monoclinic Mn3Sr8N8 (C2/m)
functional: r2SCAN+U
volume per atom: 19.2 A^3/atom

tetragonal Sr8Ba23RbO32 (P4/mmm)
functional: r2SCAN0
volume per atom: 20.1 A^3/atom

ramsdellite TiO2 (Pnma)
functional: hybrid DFT (HSE06)
volume per atom: 11.3 A^3/atom
measured: volume = 11.43 Å³/atom (diffraction)

InAsS3 (Cmc21)
functional: rev-vdW-DF2
volume per atom: 21.9 A^3/atom

YNiGa2 (Cmcm)
functional: DFT (r2SCAN)
volume per atom: 17.1 A^3/atom
measured: volume = 17.18 Å³/atom (diffraction)

rhombohedral bismuth sodium titanate (R3)
functional: hybrid DFT (HSE06)
volume per atom: 11.7 A^3/atom

monoclinic SnCdCu2SeS3 (Cm)
functional: DFT (r2SCAN)
volume per atom: 22.0 A^3/atom

β-osmium tetraphosphide
functional: hybrid DFT (HSE06)
volume per atom: 15.4 A^3/atom